First-principles data

Q: What does diffusion Monte Carlo on cohesion (with LDA's fixed nodes) give for PbTi2O6 (space group C2/m)?
A: The DMC cohesive energy is 5.59 eV/atom.

Task: estimate the DFT (r2SCAN) result for Hf4GaN2 (space group P63/mmc).
Answer: K_0 181 GPa

Task: estimate the PBEsol+DMFT at 600 K with a fixed double counting, paramagnetic result for ZrFeSi (space group Pnma).
Answer: PM-state E_gap (DMFT) 0.0 eV, ratio of the DMFT effective mass to the band mass 2.91, DMFT electronic specific heat coefficient per formula unit 35.9 mJ/(mol K²), largest unscreened (instantaneous) local moment along one axis within DMFT 2.11 Bohr magnetons and long-time local moment from DMFT 1.36 Bohr magnetons

Q: What does DFT (r2SCAN) give for BaFe2H6 (space group P6/mmm) (remark: the magnetic order is undecided)?
A: The highest magnetic moment on any atom is 2.26 Bohr magnetons.

Q: What does DFT (r2SCAN) give for MnCo4Pb6 (space group Cm)?
A: The V/N is 21 Å3/atom.

Task: estimate the r2SCAN+U result for Rb2LiFeF6 (space group Fm-3m).
Answer: rigidity modulus 23 GPa and modulus of elasticity 59 GPa

Q: What does the RPA on the volume (on r2SCAN's orbitals) give for K2Pb(OH)6 (space group R-3)?
A: The V_0 (RPA) is 10.88 Å3/atom.

Q: What does AFQMC on cohesion (against r2SCAN) give for BaSb2O6 (space group P-31m)?
A: The change in cohesive energy on going from DFT to auxiliary-field QMC is -0.04 eV/atom.

Q: What does r2SCAN+U give for LaFeGe2O7 (space group P21/c)?
A: The net magnetization per magnetic atom after relaxation of the spin directions is 0.00 Bohr magnetons.

Task: estimate the DFT (r2SCAN) result for TbMgCo4 (space group F-43m).
Answer: V/N 14 Å3/atom

Task: estimate the G0W0 from r2SCAN result for Ag2CdSiS4 (space group Pmn21).
Answer: lowest direct E_g^QP (G0W0 from r2SCAN) 2.38 eV and direct QP gap minus fundamental QP gap (G_0W_0 from r2SCAN) 0.00 eV
Measurements on Ag2CdSiS4 (Pmn21) find a band gap of 2.56 eV (powder, diffuse reflectance).

Q: What does DFT (r2SCAN) give for HfZr4C4 (space group I4/m)?
A: The enthalpy of formation is -0.9 eV/atom.